Simulation summary

DFT (PBE) gives SnGe2Se3 (P-3m1, #164) ((0001) biaxial strain, ε = +0.5%) a calculated band gap of 0.00 eV.
DFT (r2SCAN) gives ordered Mg0.75Zn0.25 (Pm-3m, #221) a volume of 19.7 A^3/atom.
PET-OMAD-S (machine-learned potential) predicts that Ge3C (P-4m2, #115) has a lowest ω_opt(Γ) (< 0 if imaginary) of 118.1 cm^-1.
WC gives PbZn2S2Se (P3m1, #156) (lattice fixed to that of HgZn2S2Se) an effective mass of electrons of 0.76 m_e.
DFT (PBE) gives rock-salt NaCl (remark: doubtful; without LO-TO splitting) an ω_max(Γ) of 162 cm^-1. In experiments on NaCl (Fm-3m), the highest zone-centre phonon is 164 cm⁻¹ (film, far-infrared transmission).
DFT (r2SCAN) gives LiNi3Cu3Ga (Amm2, #38) an electronic density of states near the Fermi level (within about 0.2 eV) of 0.511 states/eV per atom.
r2SCAN+rVV10 gives Li2MnF6 (P42/mnm, #136) ((001) biaxial strain, ε = -2.4%) a total magnetic moment per atom of 0.33 μB/atom.
DFT (PBE) gives VMoSe3Te (P3m1, #156) a total magnetic moment per atom of 0.14 μB/atom.
WC gives NaCuS (P4/nmm, #129) ((001) biaxial strain, ε = +3%) (remark: doubtful: the gap is so narrow that the bands may be inverted) an effective mass of electrons of 0.09 m_e.
DFT-LDA gives ScBiFe2O6 (R3) (-3% biaxial strain in the (0001) plane) an electronic density of states near the Fermi level (within about 0.2 eV) of 0.557 states/eV per atom, a spin polarization near E_F of -65.73 %, a largest atomic spin magnetic moment of 3.256 μB, an energy difference ΔE with respect to the unstrained lattice of 19.64 meV per atom and a mean in-plane normal stress in the tension-positive convention of -9.812 GPa.
HSE06@PBE gives ordered Na0.5Li0.5GeTaO5 (C2, #5) (under 2 GPa) a calculated band gap of 5.35 eV.
TPSS gives ordered Mg0.75Zn0.25Te (P-43m, #215) ((111) biaxial strain, ε = +2%) a volume of 33.7 A^3/atom.
DFT (PBEsol) gives tetragonal LiH2N (+1.5% shear deformation between [001] and [110]) a mean nearest-neighbour distance of 1.295 Å, a shortest H–X distance (X in the first shell) of 1.036 Å and a longest H–neighbour distance in the first coordination sphere of 1.038 Å.
DFT (PBEsol) gives PbGeSSe (R3m, #160) a volume of 23.5 A^3/atom.
PBEsol+D3(BJ) predicts that a sheet of GaTe has an E_vac − E_CBM of 3.80 eV.
DFT (PBE) predicts that CuHgSBr (Pmma, #51) ((100) biaxial strain, ε = +3%) has a longest Cu–neighbour distance in the first coordination sphere of 2.798 Å and an ε_⊥ (normal to the (100) plane) of -4.045 %.